| crystal | space group | experiment | functional | remark | result |
|---|---|---|---|---|---|
| TiTaNbCo | F-43m | - | DFT-r2SCAN | - | density 10.34 g/cm³; mean distance to the nearest neighbour 2.707 Å; lattice constant a 6.253 Å; mean distance from the Nb site to its 8 nearest neighbours 2.707 Å |
| GaAu2Fe | Fm-3m, No. 225 | - | DFT-PBEsol | not the ground state | density 14.08 g/cm³; mean distance to the nearest neighbour 2.710 Å; lattice constant a 6.258 Å; mean distance from the Au site to its 12 nearest neighbours 2.849 Å |
| BiAuSr | P63/mmc, No. 194 | a = 4.792, c = 8.674 Å (295 K, X-ray diffraction) | DFT-r2SCAN | - | density 9.090 g/cm³; mean distance to the nearest neighbour 3.057 Å; lattice constant a 4.853 Å; lattice constant c 8.843 Å; mean distance from the Bi site to its 3 nearest neighbours 2.802 Å |
| PtCoBa2N | P4/mmm, No. 123 | - | DFT-r2SCAN | not the ground state; doubtful | density 7.971 g/cm³; mean distance to the nearest neighbour 2.504 Å; lattice constant a 5.685 Å; lattice constant c 3.497 Å; mean distance from the Ba site to its 2 nearest neighbours 2.843 Å |
| Na3SbF6 | R3 | - | DFT-HSE06 | - | density 3.455 g/cm³; mean distance to the nearest neighbour 2.184 Å; lattice constant a 5.963 Å; lattice constant c 14.27 Å; mean distance from the Na site to its 6 nearest neighbours 2.350 Å |
| BiInNa | P1, No. 1 | - | DFT-PBEsol | - | density 6.070 g/cm³; mean distance to the nearest neighbour 3.017 Å; lattice constant a 4.651 Å; lattice constant b 5.912 Å; lattice constant c 7.620 Å; mean distance from the Bi site to its first shell of neighbours 3.205 Å |
| AlIrCoTi | P4222, No. 93 | - | DFT-r2SCAN | - | density 10.02 g/cm³; mean distance to the nearest neighbour 2.579 Å; lattice constant a 5.999 Å; lattice constant c 6.008 Å; mean distance from the Ir site to its 14 nearest neighbours 2.771 Å |
| CTe2 | Pbcn, No. 60 | - | r2SCAN+rVV10 | - | density 4.336 g/cm³; mean distance to the nearest neighbour 1.905 Å; lattice constant a 6.469 Å; lattice constant b 8.312 Å; lattice constant c 7.613 Å; shortest distance from Te to another atom 1.905 Å |
| CaPbCl4 | C2/m | - | r2SCAN+rVV10 | - | density 3.705 g/cm³; mean distance to the nearest neighbour 2.771 Å; lattice constant a 13.46 Å; lattice constant b 4.176 Å; lattice constant c 7.345 Å; β of the conventional cell 122.4 ° |
| Sr2RuPdZn | Imm2 | - | DFT-r2SCAN | - | density 6.413 g/cm³; mean distance to the nearest neighbour 2.802 Å; lattice constant a 4.321 Å; lattice constant b 9.359 Å; lattice constant c 5.739 Å; mean distance from the Sr site to its 15 nearest neighbours 3.441 Å |
| Zn2BePbTe4 | P3m1, No. 156 | - | DFT-HSE06 | - | density 5.791 g/cm³; mean distance to the nearest neighbour 2.633 Å; lattice constant a 4.265 Å; lattice constant c 15.61 Å; mean distance from the Te site to its first shell of neighbours 2.611 Å |
| Mn3NbHfGe4 | Fmm2, No. 42 | - | DFT-PBEsol | - | density 9.306 g/cm³; mean distance to the nearest neighbour 2.503 Å; lattice constant a 5.013 Å; lattice constant b 8.687 Å; lattice constant c 11.91 Å; mean distance from the Nb site to its 15 nearest neighbours 2.938 Å |